[WC] TiAl2 in Cmmm: calculated E_gap = 0.00 eV
[DFT (PBE)] trigonal Sn₂GeSi in P3m1, #156, under biaxial strain of +1.5% in the (0001) plane: calculated E_gap = 0.00 eV
[RPBE] hexagonal GaAs in P6₃mc, #186, lattice parameters set to GaP values: calculated E_gap = 1.05 eV; vs measured: GaAs (phase not stated): band gap = 1.42 eV (approximate, undoped)
[HSE06@PBE] h-BN in P6₃/mmc, #194, +1.5% (0001) biaxial strain, out-of-plane dimension fixed: calculated E_gap = 4.64 eV; vs measured: unstrained BN (hexagonal, P63/mmc): band gap = 5.97 eV (single crystal)
[DFT (PBE)] rhombohedral CsBe₂BO₃F₂ in R32, #155: calculated E_gap = 5.94 eV; vs measured: optical gap = 8.23 eV (UV absorption edge)
[r2SCAN+rVV10] trigonal EuAl₂Si₂ in P3̄m1, #164: calculated E_gap = 0.00 eV
[r2SCAN+SOC] CeN2 in Fm-3m, at 6 GPa: calculated E_gap = 0.00 eV
[HSE06@PBE] orthorhombic Ta₂O₅ in Pmmn, #59: calculated E_gap = 4.17 eV; vs measured: Ta2O5 (phase not stated): band gap = 3.85 eV (crystalline)
[DFT (PBE)] tetragonal MgSn₅O₆ in P4mm, #99: calculated E_gap = 0.58 eV
[DFT (PBE)] trigonal WMoB₄ in P3̄m1, #164, ordering with P3̄m1 symmetry, 14% of pairs unlike: calculated E_gap = 0.00 eV
[HSE06 hybrid DFT] YScN2 in P4/mmm, +2% uniaxial strain along [110], other dimensions held: calculated E_gap = 0.96 eV
[HSE06 hybrid DFT] orthorhombic HfZrTi₂O₈ in Pmm2, #25, [001], [010] shear strain component = +1.5%: calculated E_gap = 3.59 eV
[SCAN] monoclinic SnGeSi₂O₈ in C2, #5, under biaxial strain of -1.2% in the (100) plane: calculated E_gap = 3.82 eV
[r2SCAN meta-GGA] monoclinic SnTa₃CGe₃ in Cm, #8: calculated E_gap = 0.00 eV
[HSEsol] cubic La₃InO in Pm3̄m, #221, lattice parameters set to Pr₃InO values: calculated E_gap = 0.00 eV; vs measured: unstrained La3InO (perovskite, Pm-3m): band gap = 0 eV (a metal, no gap)
[HSE06 hybrid DFT] hexagonal Al₂SeS in P6̄m2, #187: calculated E_gap = 1.84 eV
[SCAN] trigonal ScBN₂ in P3m1, #156, lattice parameters set to AlBN₂ values: calculated E_gap = 2.29 eV
[DFT (PBE)] monoclinic Hf₂ZrSiO₈ in Cm, #8: calculated E_gap = 3.61 eV
[HSE06@PBE] β-Si₃N₄ in P6₃/m, #176, under biaxial strain of +0.75% in the (0001) plane: calculated E_gap = 5.84 eV; vs measured: unstrained Si3N4 (amorphous): band gap = 5.0 eV (298 K)
[HSE06@PBE] monoclinic HfGeSiN₄ in Cm, #8, under biaxial strain of +2.4% in the (001) plane: calculated E_gap = 2.30 eV
[HSE06@PBE] monoclinic GeSi₂N₄ in Cc, #9, under biaxial strain of +0.5% in the (010) plane: calculated E_gap = 4.52 eV
[r2SCAN+rVV10] tetragonal LiAlI₄ in P4̄m2, #115: calculated E_gap = 0.40 eV
[PBE0] wurtzite AlAs in P63mc: calculated E_gap = 3.10 eV; vs measured: AlAs (F-43m): band gap = 2.16 eV (298 K)
[HSE06 hybrid DFT] trigonal ScGe₂SbTe₅ in P3m1, #156: calculated E_gap = 0.65 eV